Calculated properties

crystal; space group; case; experimental value; method; remark; result
orthorhombic Sn4SiGe5; #44; -; -; vdW-DF3-opt1; -; D(E) averaged from about 0.2 eV below to about 0.2 eV above EF 0.092 states/eV per atom
tetragonal SrZrAu2; #123; -; -; AM05; -; formation energy from the elements -0.52 eV atom⁻¹
CrGa2S4; P-3m1; -; -; rVV10; without LO-TO splitting; highest optical phonon frequency at Γ 337 cm-1
half-Heusler TiIrAs; F-43m; +1% biaxial strain in the (001) plane; -; LDA; -; atomic volume 16.7 Å³/atom
cubic PbWO3; #221; -; -; PET-OMAD-S (machine-learned potential); -; atomic volume 12.7 Å³/atom
tetragonal SrGeP2; #122; -; -; HSE06; -; "theoretical density 3.800 g/cm³; nearest-neighbor distance averaged over all atoms 2.502 angstrom; cell length a 6.939 angstrom; lattice constant c 8.066 angstrom; ⟨dNN⟩ (Sr site, 4-fold coordination) 3.063 angstrom"
orthorhombic RuZn2Pd; #65; -; -; PBEsol; -; atomic volume 13.4 Å³/atom
monoclinic ZnCd2C3N6; #12; +1% isotropic strain within the (010) plane; -; optPBE-vdW; -; "energy relative to the unstrained structure 1.504 meV per atom; mean in-plane stress σ∥ (positive = tensile) 1.971 GPa"
tetragonal TiAlSb; #129; constrained to the TiGaSb lattice; -; PBEsol; -; electron-phonon resistivity at 300 K 39.4 micro-ohm cm
Cd2Ta2O7; Fd-3m; -; -; HSE06; -; theoretical smallest direct gap 4.088 eV
orthorhombic K2PtS2; #36; at a pressure of 2 GPa; -; GW (G₀W₀@PBE); -; theoretical smallest direct gap 3.109 eV
tetragonal Ir4Pd2InGa5; #139; -; -; PET-OMAD-S (machine-learned potential); -; "isotropic shear modulus μ (Hill approximation) 52.31 GPa; Young's modulus (Voigt–Reuss–Hill average) 143.1 GPa; maximum zone-centre phonon frequency ω_max of the modelled cell 213.5 cm-1; excess enthalpy over a mechanical mixture of P4/mmm Ir2PdGa3 and P4/mmm Ir2PdIn3 23.84 meV per atom; νH 0.368; speed of sound (longitudinal, polycrystalline) 4.261 km s⁻¹"
tetragonal Ag4TiTe4; #121; -3% isotropic strain within the (110) plane; -; r2SCAN; -; theoretical bandgap energy 1.05 eV
orthorhombic ZrTaSi; #69; -; -; HSE06; doubtful: it includes the strain energy of another functional's geometry; total energy with respect to the P4/nmm structure 49.89 meV per atom
Cr2S3Se; P3m1; at 6 GPa; -; HSE06+D3(BJ); -; theoretical bandgap energy 0.41 eV
orthorhombic RbCsAuBi; #40; -; -; SevenNet-0 (machine-learned potential); -; formation energy from the elements -0.45 eV atom⁻¹
tetragonal GdSeF; #129; -; -; r2SCAN; -; atomic volume 18.3 Å³/atom
rhombohedral Be3ZnS3Te; #160; -; -; HISS; -; atomic volume 17.4 Å³/atom
orthorhombic SiC; #65; +6.75% [010]/[100] shear strain; -; GFN1-xTB (tight binding); -; "energy relative to the unstrained structure 2.979 meV per atom; shear stress 0.948 GPa"
tetragonal Nb2Ni; #140; +0.8% isotropic strain within the (100) plane; -; MACE-MPA-0 (machine-learned potential); without LO-TO splitting; highest optical phonon frequency at Γ 244 cm-1
orthorhombic ScSbO4; #65; under uniaxial strain of +1.6% in the [010] direction, other dimensions fixed; -; r2SCAN; -; theoretical smallest direct gap 2.234 eV
rhombohedral BaCrF6; #166; +1% equibiaxial strain in (0001), other strain components zero; -; r2SCAN; doubtful: the run may have ended in a false, metastable or unconverged electronic or spin state; theoretical bandgap energy 0.00 eV
Mg2CdHgTe4; I-4; -; -; PBEsol; -; atomic volume 33.8 Å³/atom
monoclinic HfTiMo2Si4; #6; -; -; PET-MAD-S 1.6 (machine-learned potential); doubtful: it relaxed to a cell whose proportions differ from the given one's by over 8%; "isotropic shear modulus μ (Hill approximation) 99.09 GPa; Young's modulus (Voigt–Reuss–Hill average) 250.1 GPa; νH 0.262; speed of sound (longitudinal, polycrystalline) 6.431 km s⁻¹; speed of sound (shear waves, polycrystal) 3.653 km s⁻¹; θD from the mean sound velocity 492.1 K"
tetragonal In3Au4Zn; #123; constrained to the Mg3Au4Zn lattice; -; rSCAN; -; D(E) averaged from about 0.2 eV below to about 0.2 eV above EF 0.307 states/eV per atom
hexagonal CoB; #187; -; CoB (Pnma): volume 7.86 Å³/atom (diffraction); SCAN; -; atomic volume 8.1 Å³/atom
orthorhombic GaAl2N3; #71; -; -; PET-OMAD-S (machine-learned potential); -; K0 252 GPa
L21 LuAu2In; -; -; -; PBEsol; -; formation energy from the elements -0.69 eV atom⁻¹
cubic Mo6GaSb; #200; -; -; PBEsol; -; "min. optical phonon freq. at Γ (imag. as negative) 126.0 cm-1; EPC constant λ 0.404; electron mean free path (EMFP) at 300 K 6.580 nm"
rhombohedral Mg2Pd3Sn2; #160; -; -; PBEsol; -; K0 105 GPa
monoclinic Na3BiSb2Te6; #12; -; -; PBEsol; doubtful: it relaxed to a cell whose proportions differ from the given one's by over 8%; "average ε∞ 15.41; static refractive index n(0) averaged over directions 3.926"
tetragonal Bi3O4Br; #123; -; -; PBEsol; -; theoretical smallest direct gap 1.494 eV